formula, space group, functional, calculated band gap [eV], experiment
hcp Hf, P63/mmc, HSE06, 0.00, "band gap = 0 eV (a metal, no gap)"